Computed values

| Formula | Symmetry | System | experiment | Functional | Volume [Å³ per atom] |
|---|---|---|---|---|---|
| K3F2Br | Immm, No. 71 | uniaxially strained by +4.5% along [100] | - | r2SCAN+rVV10 | 25.0 |
| NbIr3 | Pm-3m, No. 221 | - | volume = 14.75 Å³/atom (diffraction) | DFT-HSE06 | 14.7 |
| Fe3Si | Fm-3m | - | volume = 11.34 Å³/atom (diffraction) | MACE-MPA-0 (machine-learned potential) | 11.2 |
| Mg5Se2Te3 | I-4m2, No. 119 | uniaxially strained by -0.8% along [001] | - | TM | 30.0 |
| VWCu2 | Cmmm, No. 65 | - | - | HISS+SOC | 13.2 |
| TaCu2Al | Cmmm, No. 65 | - | - | r2SCAN+rVV10 | 13.6 |
| ZrSn3S6Te2 | P3m1, No. 156 | - | - | rVV10 | 25.7 |
| PbN3Cl | P21/m, No. 11 | uniaxially strained by +0.8% along [001] | - | DFT-r2SCAN | 17.2 |
| Sr2GeAl7 | P-4m2, No. 115 | - | - | DFT-PBEsol | 21.8 |
| CsZnInBr2Cl4 | C2 | - | - | DFT-r2SCAN | 33.4 |
| pyrochlore Lu2V2O7 | - | uniaxially strained by +2.4% along [110] | - | MACE-MPA-0 (machine-learned potential) | 11.4 |
| Ba5Ga | P4/mmm, No. 123 | - | - | rev-vdW-DF2 | 52.0 |